DFT results

We ran AM05 on Cs2AgFeCl6 double perovskite (remark: not the ground state) and found that its maximum spin magnetic moment on a single atom is 3.833 Bohr magnetons. In experiments on it, the ordered moment is 3.5 μB (for Fe, 1.5 K, neutron powder diffraction).
We ran HSEsol on a neutral Ge-on-Si antisite (next to 1 Ge and 3 Si) in SnSiGe2 in P3m1 (32-atom cell) (remark: doubtful) and found that its DOS within ~0.4 eV of EF is 0.136 states/eV per atom.